Simulation summary

DFT (r2SCAN) run on CsCo₂S₂ in No. 139 (remark: the magnetic order is undecided) finished: largest local moment = 2.22 Bohr magnetons, magnetic polarization J = 0.00 T, magnitude of the spin polarisation P at the Fermi energy = 0.00 %, energy of the lowest non-ferromagnetic order relative to the ferromagnetic state = 0.0 meV per magnetic atom
DFT (r2SCAN) run on Fe₂Ni₃Al in No. 65 finished: largest local moment = 2.87 Bohr magnetons, magnetic polarization J = 1.18 T, magnitude of the spin polarisation P at the Fermi energy = 46 %, energy of the lowest non-ferromagnetic order relative to the ferromagnetic state = 30 meV per magnetic atom
DFT (r2SCAN) run on Mn₃Si in No. 139 finished: largest local moment = 3.33 Bohr magnetons, magnetic polarization J = 0.26 T, magnitude of the spin polarisation P at the Fermi energy = 77 %, energy of the lowest non-ferromagnetic order relative to the ferromagnetic state = -159 meV per magnetic atom [observed: Mn3Si (D0_3, Fm-3m): ordered moment = 0.19 μB (for Mn, 4.2 K, B/D sites)]
DFT (r2SCAN) run on spinel MnCr₂S₄ in No. 227 finished: largest local moment = 4.14 Bohr magnetons, magnetic polarization J = 0.54 T, energy of the lowest non-ferromagnetic order relative to the ferromagnetic state = -5 meV per magnetic atom [observed: ordered moment = 4.7 μB (for Mn, at 4.2 K, by neutron diffraction), net moment = 0.176 μB/atom (roughly, in a non-collinear structure of the Yafet–Kittel type, at 1.8 K, by SQUID magnetometry, on a single crystal)]
DFT (r2SCAN) run on YNiH3 in Cmcm finished: largest local moment = 0.64 Bohr magnetons, magnetic polarization J = 0.20 T, magnitude of the spin polarisation P at the Fermi energy = 33 %, energy of the lowest non-ferromagnetic order relative to the ferromagnetic state = 5 meV per magnetic atom
DFT (r2SCAN) run on GdYH₂O₂ in No. 122 finished: largest local moment = 6.86 Bohr magnetons, magnetic polarization J = 0.00 T, energy of the lowest non-ferromagnetic order relative to the ferromagnetic state = -3 meV per magnetic atom
r²SCAN+U run on InV7O18 in C2 (remark: the magnetic order is undecided) finished: largest local moment = 1.41 Bohr magnetons, magnetic polarization J = 0.04 T, energy of the lowest non-ferromagnetic order relative to the ferromagnetic state = 0.0 meV per magnetic atom
r²SCAN+U run on FePdPtScO₆ in No. 66 finished: largest local moment = 3.97 Bohr magnetons, magnetic polarization J = 0.00 T, energy of the lowest non-ferromagnetic order relative to the ferromagnetic state = -10.1 meV per magnetic atom
DFT (r2SCAN) run on CsFeAl₂F₉ in No. 15 (remark: the magnetic order is undecided) finished: largest local moment = 3.42 Bohr magnetons, magnetic polarization J = 0.00 T, energy of the lowest non-ferromagnetic order relative to the ferromagnetic state = 0.0 meV per magnetic atom
DFT (r2SCAN) run on Cr₂C in No. 58 finished: largest local moment = 1.89 Bohr magnetons, magnetic polarization J = 0.00 T, magnitude of the spin polarisation P at the Fermi energy = 0.00 %, energy of the lowest non-ferromagnetic order relative to the ferromagnetic state = -214 meV per magnetic atom
r²SCAN+U run on Na₆Mg₃CrSi₂O₁₂ in No. 1 (remark: the magnetic order is undecided) finished: largest local moment = 1.53 Bohr magnetons, magnetic polarization J = 0.08 T, energy of the lowest non-ferromagnetic order relative to the ferromagnetic state = 0.0 meV per magnetic atom
r²SCAN+rVV10 run on PbCuCrS₃ in No. 63 finished: largest local moment = 2.84 Bohr magnetons, magnetic polarization J = 0.32 T, energy of the lowest non-ferromagnetic order relative to the ferromagnetic state = 3 meV per magnetic atom